DFT results

hybrid DFT (HSE06) run on Cu2CdGeO4 (P2/c) finished: computed least direct gap = 1.80 eV, computed band gap with spin-orbit coupling = 1.59 eV
hybrid DFT (HSE06) run on KSbS2 (C2/c) finished: computed least direct gap = 2.37 eV, computed band gap with spin-orbit coupling = 2.27 eV, density = 3.07 g/cm³, energy above competing phases = -37 meV/atom; vs measured: band gap = 1.67 eV (polycrystal, 300 K, database entry flagged as not calculated), density = 3.26 g/cm³ (monoclinic, X-ray density)
HSE06+D3 run on ScGaTeS2 (P-3m1) finished: computed least direct gap = 2.29 eV, computed band gap with spin-orbit coupling = 1.54 eV, density = 4.23 g/cm³, energy above competing phases = 78 meV/atom
HSEsol run on Sr12Mg2ZrAs8Te4 (P2) finished: computed least direct gap = 1.53 eV, density = 4.55 g/cm³, energy above competing phases = 60 meV/atom
hybrid DFT (HSE06) run on Al4Sb2Te2Se (Cmc2_1) finished: computed least direct gap = 2.53 eV, computed band gap with spin-orbit coupling = 2.22 eV
r2SCAN+rVV10 run on Be2NF (P-4m2) finished: computed least direct gap = 4.78 eV
hybrid DFT (HSE06) run on LiSr2AgTe2F2 (P-4m2) finished: computed least direct gap = 2.80 eV, computed band gap with spin-orbit coupling = 2.56 eV, density = 5.37 g/cm³, energy above competing phases = 18 meV/atom
hybrid DFT (HSE06) run on Ba2Cd3O5 (C2/m) finished: computed least direct gap = 2.42 eV, computed band gap with spin-orbit coupling = 1.81 eV
hybrid DFT (HSE06) run on orthorhombic zinc silicon nitride finished: computed least direct gap = 5.16 eV, density = 4.90 g/cm³
hybrid DFT (HSE06) run on LiGeSi2As3 (C2/m) finished: computed least direct gap = 2.07 eV
hybrid DFT (HSE06) run on RbAlTe2 (I4/mcm) finished: computed least direct gap = 2.72 eV, computed band gap with spin-orbit coupling = 2.30 eV
hybrid DFT (HSE06) run on bismuth orthoarsenate (I4_1/amd) finished: computed least direct gap = 4.92 eV, computed band gap with spin-orbit coupling = 4.02 eV
r2SCANh run on carborundum (P2_1) finished: computed least direct gap = 3.38 eV, density = 3.21 g/cm³, energy above competing phases = 40 meV/atom; vs measured: SiC (4H, P63mc): density = 3.2 g/cm³; SiC (cubic, F-43m): smallest direct gap = 6.0 eV (300 K)
hybrid DFT (HSE06) run on half-Heusler TaPtGa finished: computed least direct gap = 1.65 eV, computed band gap with spin-orbit coupling = 1.48 eV
hybrid DFT (HSE06) run on MgTa2O6 (P321) finished: computed least direct gap = 5.17 eV, computed band gap with spin-orbit coupling = 5.12 eV; vs measured: MgTa2O6 (P42/mnm): optical gap = 4.28 eV (at an unstated temperature, from the absorption edge in transmission, on a single crystal)
hybrid DFT (HSE06) run on rhodium orthovanadate (P-42_1m) finished: computed least direct gap = 1.44 eV, computed band gap with spin-orbit coupling = 1.27 eV